CdBaNaSb (space group P-43m, #215) | SevenNet-0 (machine-learned potential) | atomic volume 34.0 Å³ per atom
Ga2MoTa2 (space group P4/mbm, #127) | PET-OMAD-S (machine-learned potential) | atomic volume 15.7 Å³ per atom
HfZnO3 (space group R-3, #148) | PET-OMat-S (machine-learned potential) | bulk modulus B_0 153 GPa
mercury(II) cyanamide (HgCN2) (space group P2_1/c, #14), pressurized to 2 GPa | rev-vdW-DF2 | m_e* 1.12 m₀
ordered Ge1.5Si1.5N4 (space group C2, #5) | GLLB-SC | calculated min. direct gap 4.985 eV
GaInBaO4 (space group Imma, #74) | r2SCAN | calculated min. direct gap 2.262 eV
Li2C2N2TeSe (space group P3m1, #156) | MACE-MPA-0 (machine-learned potential) | G_VRH 6.17 GPa | Young's modulus E in the Hill approximation 16.70 GPa | C11 25.83 GPa | C12 15.22 GPa | C13 11.86 GPa | C33 42.71 GPa
Ni2Ce3B2N3 (space group I4/mmm, #139) | PET-OMat-S (machine-learned potential) | atomic volume 12.9 Å³ per atom; vs experiment: volume = 13.01 Å³/atom (diffraction)
InAu2Zr3 (space group P4/mmm, #123) | LDA | atomic volume 19.2 Å³ per atom
IrFe4Ti5 (space group P4/mmm, #123) | PBEsol+DMFT | maximum PM-phase persistent d-shell moment 0.400 μB | largest instantaneous d-shell magnetic moment 1.731 μB | m*/m_band 1.470
ZrVMo2N4 (space group P-1) | PET-OMAD-S (machine-learned potential) | enthalpy of formation -0.99 eV/atom
C4H12CuN2O4 (space group P2_1/c, #14), pressurized to 0.5 GPa | r²SCAN+D3(BJ) | largest on-site spin moment 0.648 μB